First-principles data

crystal; symmetry; experiment; functional; V/N [A^3/atom]
K3Fe2Se4; Pnma, orthorhombic; volume = 28.14 Å³/atom (diffraction); r²SCAN+rVV10; 27